crystal & space group & system & method & remark & resistivity ρ at 300 K [micro-ohm cm] & measured \\
\hline
VZrC & R3m & - & PBEsol & - & 30 & - \\
Al2Ta3TiC2 & P3m1 & - & PBEsol & - & 21 & - \\
hcp Zn & - & pressure: 20 GPa & r2SCAN & - & 4 & Zn (cph, P63/mmc) at ambient pressure: resistivity 5.9 μΩ cm \\
MoVTaC2 & R3m & - & PBEsol & - & 31 & - \\
Ti & P6/mmm & (0001) biaxial strain, ε = -0.5% & PBEsol & - & 47 & unstrained Ti (α, hcp, P63/mmc): resistivity 42 μΩ cm (293 K) \\
Cu3Au-type Pt3Sc & - & +4.5% [001] uniaxial strain, lateral dimensions fixed & PBEsol & - & 20 & - \\
L12 In3Y & - & pressure: 4 GPa & PBEsol & - & 11 & In3Y (Pm-3m) at ambient pressure: resistivity 8 μΩ cm (single crystal, 295 K, four-wire resistance) \\
ordered Zr0.5Ti0.5N & P4/nmm & (2,2) superlattice & PBEsol & - & 26 & - \\
fcc Ca & Fm-3m & (111) biaxial strain, ε = +2% & PBEsol & - & 9 & unstrained Ca (Fm-3m): resistivity 3.4 μΩ cm \\
NbSiC2 & P3m1 & - & r2SCAN & doubtful & 144 & - \\
hexagonal MoP & - & - & r2SCAN & - & 11 & - \\
shandite-type Sn2Ni3S2 & - & (0001) biaxial strain, ε = +0.75% & PBEsol & - & 45 & unstrained Sn2Ni3S2 (R-3m): resistivity 40 μΩ cm (polycrystal, 98% dense, 300 K, Linseis LSR3-800) \\
AuLuGe & P6_3mc & - & PBEsol & doubtful & 69 & resistivity 90 μΩ cm (polycrystal, 300 K) \\
RhRu2 & P-3m1 & - & PBEsol & - & 8 & - \\
HfWC2 & P-6m2 & - & PBEsol & - & 58 & - \\
Cu & Fm-3m & uniaxially strained by +2% along [111] & r2SCAN & - & 2 & unstrained Cu (Fm-3m): resistivity 1.69 μΩ cm (293 K, pure) \\